Q: What does MACE-MPA-0 (machine-learned potential) give for Al3 Pt2 [P-3m1] (-2.4% isotropic strain within the (0001) plane)?
A: The volume per atom is 15.8 A^3/atom.

Task: estimate the PW91 result for Ba2SrO3 [P-3m1].
Answer: volume per atom 20.4 A^3/atom

Q: What does PBE+D3(BJ) give for WMoSe2Te2 [P21/m]?
A: The volume per atom is 22.5 A^3/atom.

Task: estimate the PET-OMat-S (machine-learned potential) result for Co3 Fe4 Mn1 [Pm].
Answer: volume per atom 11.5 A^3/atom

Q: What does PET-OMat-S (machine-learned potential) give for Cu3 Pt2 [R-3m]?
A: The volume per atom is 13.6 A^3/atom.

Q: What does PBE+U give for B1 O5 Sr1 V1 [P3121]?
A: The volume per atom is 13.3 A^3/atom.

Q: What does rigid-ion Morse (force field) give for O6 Sn1 Sr2 Ti1 [P4/mmm] (external pressure of 4 GPa)?
A: The volume per atom is 12.5 A^3/atom.

Q: What does DFT (PBE) give for Ge1 Se2 [P6222]?
A: The volume per atom is 36.2 A^3/atom.

Task: estimate the DFT (PBEsol) result for CdBe4S3Se2 [R3m].
Answer: volume per atom 17.2 A^3/atom

Q: What does PET-OMAD-S (machine-learned potential) give for Al2 Hf1 O6 Pb1 [P4/mmm] (external pressure of 6 GPa)?
A: The volume per atom is 9.8 A^3/atom.

Q: What does PET-OMAD-S (machine-learned potential) give for Hg2 S2 Se1 Zn1 [P3m1]?
A: The volume per atom is 24.2 A^3/atom.

Q: What does PBEsol+D4 give for wurtzite AlSb [P63mc]?
A: The volume per atom is 28.6 A^3/atom.
In the lab, AlSb (F-43m) shows a volume of 28.86 Å³/atom (diffraction).

Task: estimate the DFT (PBEsol) result for ScGdCuO4 [Cmcm].
Answer: volume per atom 11.6 A^3/atom

Q: What does DFT (PBE) give for Ag1 Cu1 In1 Pt1 [Pmmm]?
A: The volume per atom is 16.6 A^3/atom.

Task: estimate the DFT (PBEsol) result for H8 In1 N4 Rb1 [P4/n].
Answer: volume per atom 11.2 A^3/atom

Task: estimate the MACE-MPA-0 (machine-learned potential) result for Ag3 In3 Ni4 [P2/m].
Answer: volume per atom 17.4 A^3/atom

Q: What does DFT (PBEsol) give for pyrite-type SiO2 [Pa-3]?
A: The volume per atom is 7.4 A^3/atom.
In the lab, SiO2 (P3221) shows a volume of 12.55 Å³/atom (diffraction).

Q: What does MACE-MPA-0 (machine-learned potential) give for O7 Sc1 Si2 Y1 [C2/m] (ordered C2 structure with 67% unlike-atom pairs)?
A: The volume per atom is 12.6 A^3/atom.

Q: What does DFT (LDA) give for As2 Se3 [C2/m]?
A: The volume per atom is 22.2 A^3/atom.
Measurements on As2 Se3 (C2/m) find a volume of 23.13 Å³/atom (diffraction).

Task: estimate the MACE-MPA-0 (machine-learned potential) result for Nb1 Ta2 W3 [Cmm2].
Answer: volume per atom 17.2 A^3/atom

Q: What does rev-vdW-DF2 give for C3 Ge2 [R3m] (-1.5% isotropic strain within the (0001) plane)?
A: The volume per atom is 10.9 A^3/atom.

Q: What does DFT (PBE) give for Ga2 Hg1 Te4 [I-4]?
A: The volume per atom is 33.7 A^3/atom.

Q: What does PET-MAD-S 1.6+D3(BJ) (machine-learned potential) give for rhombohedral Sb2Se3?
A: The volume per atom is 27.1 A^3/atom.
Experiment gives Sb2Se3 (Pnma) a volume of 26.92 Å³/atom (diffraction).

Q: What does DFT (PBEsol) give for Ir1 S1 Sb1 [Pca21]?
A: The volume per atom is 18.3 A^3/atom.
Measurements on it find a volume of 18.23 Å³/atom (diffraction).